{"compound": "Sr2MgIn3Ag2", "space_group": "I4mm", "method": "MACE-MPA-0 (machine-learned potential)", "max. Γ phonon freq. (computed cell) [cm-1]": 181.2, "energy relative to the composition-weighted average of SrMg₂Ag and SrIn₂Ag in their P4/mmm forms [meV/atom]": -10.20}
{"compound": "indium gallium aluminum nitride InGa₃Al₂N₆", "space_group": "Pm, No. 6", "method": "r2SCANh", "theoretical largest spacing between adjacent energy levels near the Fermi level [eV]": 2.606, "theoretical gap between the highest occupied and lowest unoccupied levels [eV]": 2.606}
{"compound": "Zr₂TiSnN₄Cl₄", "space_group": "Fmm2, No. 42", "method": "r2SCAN+rVV10", "mean atomic volume [Å3/atom]": 18.9}
{"compound": "ruthenium mercury silicide Ru₂HgSi", "space_group": "P4/mmm, No. 123", "system": "(1 1 0) slab, 6.2 Å thick layer", "method": "PET-OMat-S (machine-learned potential)", "surface energy σ [J/m²]": 1.42}
{"compound": "Sn₄SeS₃", "space_group": "Pm, No. 6", "system": "nanosheet, number of layers: 2", "method": "HSE06@PBE", "remark": "doubtful", "ionisation energy [eV]": 4.37}
{"compound": "SnSi₂CGe₂", "space_group": "P3m1, No. 156", "method": "r2SCAN", "mean atomic volume [Å3/atom]": 19.5}
{"compound": "diamond-cubic germanium", "space_group": "Fd-3m, No. 227", "system": "(0 0 1) slab, 7.1 Å thick hydrogen-passivated film", "method": "PBEsol", "ionisation energy [eV]": 4.93}
{"compound": "HfZr₂Si₃N₈", "space_group": "Pm, No. 6", "method": "r2SCAN+D3(BJ)", "remark": "doubtful", "hole eff. mass (directional harmonic avg.) [m_e]": 1.739}
{"compound": "cadmium zinc oxide CdZn₅O₆", "space_group": "Pmm2, No. 25", "system": "nickel-on-zinc substitution (site 1 of 3), 1 in every 10 substituted", "method": "vdW-DF-cx", "total spin moment per cell [μB]": 2.062, "maximum spin magnetic moment on a single atom [μB]": 1.579}
{"compound": "intermetallic MgCo₂", "space_group": "P6₃/mmc, No. 194", "system": "(10-10) slab, 4.1 Å thick layer", "method": "EAM (force field)", "surface energy σ [J/m²]": 1.09}
{"compound": "Sn₄GeSi₃", "space_group": "R3m, No. 160", "system": "antimony-on-silicon substitution (next to 3 Ge and 1 Si), (0001)-oriented, in-plane biaxial strain of +1%, 1 of 12 sites doped", "method": "PBEsol", "remark": "doubtful", "density of states within about 0.4 eV of the Fermi energy [states/eV per atom]": 0.228}
{"compound": "CeO2", "space_group": "I4/mmm", "system": "N substituting for O, under +1.6% of biaxial strain in the (001) plane, 1 in 16", "method": "PBE", "total spin moment per cell [μB]": 1, "maximum spin magnetic moment on a single atom [μB]": 0.465}
{"compound": "indium aluminum arsenide In₂Al₃As₅", "space_group": "I-4m2, No. 119", "method": "PBEsol", "formation energy per atom [eV atom⁻¹]": -0.33}
{"compound": "3R-MoSSe", "space_group": "R3m, No. 160", "method": "WC", "theoretical E_g [eV]": 0.62, "measured": "MoSSe (Janus 1H monolayer, P3m1): optical gap 1.75 eV (monolayer, 77 K, photoluminescence)"}
{"compound": "KSbS2", "space_group": "C2/c", "system": "(001) surface, 8.9 Å film", "method": "PET-MAD-S 1.6 (machine-learned potential)", "surface energy σ [J/m²]": 0.17}
{"compound": "aluminum tungsten oxide Al₆WO₁₂", "space_group": "R-3, No. 148", "method": "MACE-MPA-0 (machine-learned potential)", "K_0 [GPa]": 211}
{"compound": "Sn3STe2", "space_group": "P-3m1", "system": "neutral Sn vacancy (next to 3 S and 3 Te), 24-atom cell, from the pure elements", "method": "PET-OMat-S (machine-learned potential)", "defect formation enthalpy ΔH_f [eV]": 0.50}
{"compound": "Hg2ZnTe3", "space_group": "Imm2", "method": "r2SCAN", "cell length a [Å]": 4.529, "unit-cell edge length b [Å]": 13.59, "lattice constant c [Å]": 6.435}
{"compound": "cobalt triphosphide skutterudite", "method": "PBE", "remark": "doubtful", "density of states within about 0.4 eV of the Fermi energy [states/eV per atom]": 0.045}
{"compound": "CuPt-ordered Ga₂PAs", "system": "(11-20) slab, 8.0 Å thick layer", "method": "HSE06@PBE", "theoretical E_g [eV]": 1.81, "measured": "bulk Ga2PAs (alloy, F-43m): band gap 2.0 eV (300 K)"}
{"compound": "SnSi₅C₆", "space_group": "P3m1, No. 156", "method": "PBEsol", "formation energy per atom [eV atom⁻¹]": 0.00}
{"compound": "Mo₈MnCoPt₂Ni₄", "space_group": "I4/mmm, No. 139", "method": "PET-OMat-S (machine-learned potential)", "G_Hill [GPa]": 93.50, "VRH-averaged elastic modulus E [GPa]": 247.8, "max. Γ phonon freq. (computed cell) [cm-1]": 267.9, "energy relative to the composition-weighted average of Mo₄CoPtNi₂ and Mo₄MnPtNi₂ in their P4/mmm forms [meV/atom]": -1.968}
{"compound": "Zn2C", "space_group": "Pnnm", "system": "Pt substituting for Zn, 1 in 16", "method": "PBEsol", "cell length a [Å]": 4.769, "unit-cell edge length b [Å]": 4.769, "lattice constant c [Å]": 3.255, "avg. dopant–NN distance (3 neighbors) [Å]": 2.105, "relative change in volume per atom [%]": 0.671}
{"compound": "Cd₂SSe", "space_group": "P6₃mc, No. 186", "system": "(10-10) slab, 7.3 Å thick layer", "method": "PET-OMAD-S (machine-learned potential)", "surface energy σ [J/m²]": 0.40}
{"compound": "platinum (Pt)", "space_group": "Fm-3m, No. 225", "system": "(0 0 1) slab, 21.8 Å thick layer", "method": "r2SCAN", "density of states within about 0.2 eV of the Fermi energy [states/eV per atom]": 1.818}
{"compound": "indium aluminum selenide InAlSe₃", "space_group": "R3c, No. 161", "method": "HSE06@PBE", "theoretical minimum vertical band gap [eV]": 1.159}
{"compound": "Cd₂HgS₂Se", "space_group": "P3m1, No. 156", "system": "(11-20) slab, 4.3 Å thick layer", "method": "HSE06@PBE", "ionisation energy [eV]": 6.39}
{"compound": "niobium tungsten molybdenum selenide NbWMo₂Se₈", "space_group": "P-6m2, No. 187", "system": "neutral tungsten antisite on the molybdenum site, 36 atoms per supercell", "method": "r2SCAN+rVV10", "average outward relaxation of the first-neighbor shell around the defect [Å]": -0.002, "largest host-atom relaxation distance [Å]": 0.005}
{"compound": "cobalt nickel silicide CoNiSi₄", "space_group": "P4/mmm, No. 123", "method": "PBE", "density of states within about 0.2 eV of the Fermi energy [states/eV per atom]": 0.189}
{"compound": "SnGe₄STe₄", "space_group": "Cm, No. 8", "method": "PET-OMat-S (machine-learned potential)", "K_0 [GPa]": 30}
{"compound": "O1-cobalt(IV) oxide", "space_group": "P-3m1, No. 164", "system": "nanosheet, number of layers: 3", "method": "PBE+D3(BJ)", "cleavage energy [J/m²]": 0.35}
{"compound": "InAu2Bi", "space_group": "P-6m2", "system": "Al substituting for In, 1 in 8", "method": "PET-OMat-S (machine-learned potential)", "energy of substitution [eV]": 0.10}